First-principles data

Within PBEsol, rhombohedral Ag5NBr2 in R-3m is found to have a density of 7.465 g/cm³, a mean distance to the nearest neighbour of 2.511 Å, a lattice constant a of 4.059 Å, a lattice constant c of 33.35 Å and a mean distance from the Br site to its 7 nearest neighbours of 2.934 Å.
Within PBEsol, HgCd5Se2Te4 in P3m1 is found to have a density of 6.118 g/cm³, a mean distance to the nearest neighbour of 2.727 Å, a lattice constant a of 4.504 Å, a lattice constant c of 22.11 Å and a mean distance from the Cd site to its 4 nearest neighbours of 2.765 Å.
tetragonal Hf3Nb2C5 in I4/mmm was studied in PBE, where its density equals 10.82 g/cm³, its mean distance to the nearest neighbour equals 2.265 Å, its lattice constant a equals 3.241 Å, its lattice constant c equals 22.82 Å and its mean distance from the Hf site to its 6 nearest neighbours equals 2.293 Å.
Within PBE+D3(BJ), monoclinic ordered AlSe0.75S0.25 in Pm is found to have a density of 3.293 g/cm³, a mean distance to the nearest neighbour of 2.401 Å, a lattice constant a of 6.379 Å, a lattice constant b of 3.688 Å, a lattice constant c of 8.351 Å and a β of the conventional cell of 104.7 °.
WC-type TaC was studied in PBE, where its density equals 13.78 g/cm³, its mean distance to the nearest neighbour equals 2.277 Å, its lattice constant a equals 3.053 Å, its lattice constant c equals 2.882 Å and its mean distance from the C site to its 6 nearest neighbours equals 2.277 Å. Measurements on TaC (Fm-3m) find a density of 14.3 g/cm³ (298 K).
Within r2SCAN+D3(BJ), rhombohedral GaS in R3m is found to have a density of 3.945 g/cm³, a mean distance to the nearest neighbour of 2.326 Å, a lattice constant a of 3.577 Å, a lattice constant c of 23.20 Å and a mean distance from the S site to its 3 nearest neighbours of 2.326 Å. In the lab, GaS (R3m) shows a = 3.601, c = 23.38 Å (3-layer polytype, powder, X-ray diffraction). In the lab, GaS (hexagonal, P63/mmc) shows a density of 3.75 g/cm³.
Within PBEsol, orthorhombic Ta3NiC4 in Immm is found to have a density of 13.26 g/cm³, a mean distance to the nearest neighbour of 1.862 Å, a lattice constant a of 3.139 Å, a lattice constant b of 4.417 Å, a lattice constant c of 11.73 Å and a mean distance from the Ta site to its first shell of neighbours of 2.279 Å.
tetragonal MoMnAl in I4mm was studied in PBEsol, where its density equals 7.436 g/cm³, its mean distance to the nearest neighbour equals 2.505 Å, its lattice constant a equals 2.948 Å, its lattice constant c equals 9.142 Å and its mean distance from the Mn site to its 14 nearest neighbours equals 2.733 Å.
monoclinic ordered Zr0.25Hf0.75O2 in P2/m was studied in LDA, where its density equals 8.565 g/cm³, its mean distance to the nearest neighbour equals 2.062 Å, its lattice constant a equals 4.787 Å, its lattice constant b equals 3.192 Å, its lattice constant c equals 9.576 Å and its β of the conventional cell equals 90.06 °.
antiperovskite Mn3GaC (ferromagnetic (111) planes stacked antiferromagnetically) was studied in PBEsol, where its density equals 7.619 g/cm³ and its mean distance to the nearest neighbour equals 2.036 Å.
orthorhombic SrPbCd4O6 in Cmmm was studied in PBE, where its density equals 6.807 g/cm³, its mean distance to the nearest neighbour equals 2.263 Å, its lattice constant a equals 4.566 Å, its lattice constant b equals 12.79 Å, its lattice constant c equals 7.019 Å and its mean distance from the Cd site to its 4 nearest neighbours equals 2.235 Å.
Within PBE, cubic Pb2MgIrO6 in Fm-3m is found to have a density of 9.425 g/cm³, a mean distance to the nearest neighbour of 2.129 Å, a lattice constant a of 8.002 Å and a mean distance from the Pb site to its 12 nearest neighbours of 2.830 Å.
Within PBE, tetragonal SnTiO4 in I4_1md is found to have a density of 5.466 g/cm³, a mean distance to the nearest neighbour of 1.984 Å, a lattice constant a of 6.703 Å, a lattice constant c of 6.235 Å and a mean distance from the Sn site to its 6 nearest neighbours of 2.083 Å.
orthorhombic ordered Mo0.25W0.75 in Ama2 was studied in r²SCAN, where its density equals 16.66 g/cm³, its mean distance to the nearest neighbour equals 2.599 Å, its lattice constant a equals 5.069 Å, its lattice constant b equals 7.136 Å, its lattice constant c equals 7.137 Å and its mean distance from the Mo site to its 14 nearest neighbours equals 2.938 Å.
Within PBEsol, Os2FeSn in Fm-3m is found to have a density of 15.57 g/cm³, a mean distance to the nearest neighbour of 2.679 Å, a lattice constant a of 6.186 Å and a mean distance from the Os site to its 8 nearest neighbours of 2.679 Å.
NbPI in P-6m2 was studied in PBE+D3(BJ), where its density equals 6.181 g/cm³, its mean distance to the nearest neighbour equals 2.618 Å, its lattice constant a equals 3.620 Å, its lattice constant c equals 23.75 Å and its mean distance from the I site to its 3 nearest neighbours equals 2.840 Å.
Within rev-vdW-DF2, trigonal Sn2CGe in P3m1 is found to have a density of 6.175 g/cm³, a mean distance to the nearest neighbour of 2.460 Å, a lattice constant a of 3.478 Å, a lattice constant c of 24.80 Å and a mean distance from the Sn site to its first shell of neighbours of 2.720 Å.
Hf5S9Se in P3m1 was studied in PBE+D3(BJ), where its density equals 6.403 g/cm³, its mean distance to the nearest neighbour equals 2.544 Å, its lattice constant a equals 3.610 Å, its lattice constant c equals 28.94 Å and its mean distance from the Hf site to its 6 nearest neighbours equals 2.549 Å.
Within PBEsol, hexagonal MgHfSi in P6_3/mmc is found to have a density of 7.362 g/cm³, a mean distance to the nearest neighbour of 2.703 Å, a lattice constant a of 4.440 Å, a lattice constant c of 6.099 Å and a mean distance from the Mg site to its 3 nearest neighbours of 2.564 Å.
Within PBE+D3(BJ), orthorhombic In2B4Sb3P3 in Amm2 is found to have a density of 5.040 g/cm³, a mean distance to the nearest neighbour of 2.112 Å, a lattice constant a of 5.840 Å, a lattice constant b of 3.257 Å, a lattice constant c of 25.33 Å and a mean distance from the Sb site to its first shell of neighbours of 2.183 Å.
cubic Ca2MgWO6 in Fm-3m was studied in r²SCAN, where its density equals 5.391 g/cm³, its mean distance to the nearest neighbour equals 2.085 Å, its lattice constant a equals 7.794 Å and its mean distance from the Ca site to its 12 nearest neighbours equals 2.756 Å.
Within PBE, trigonal InGaAlP3 in P3m1 is found to have a density of 3.722 g/cm³, a mean distance to the nearest neighbour of 2.407 Å, a lattice constant a of 3.998 Å, a lattice constant c of 9.810 Å and a mean distance from the P site to its 4 nearest neighbours of 2.451 Å.
L12 LaPd3 in Pm-3m was studied in PBEsol, where its density equals 10.64 g/cm³, its mean distance to the nearest neighbour equals 2.935 Å, its lattice constant a equals 4.150 Å and its mean distance from the Pd site to its 12 nearest neighbours equals 2.935 Å. In the lab, LaPd3 (Pm-3m) shows a = 4.233 Å (ordered Cu3Au type).
Within PBE, monoclinic SiC in Cm is found to have a density of 3.138 g/cm³, a mean distance to the nearest neighbour of 1.752 Å, a lattice constant a of 10.97 Å, a lattice constant b of 2.809 Å, a lattice constant c of 4.538 Å and a β of the conventional cell of 114.4 °. When SiC (phase not stated) is measured, the density is 3200 kg/m³, or 3.2 g/cm³ (filament).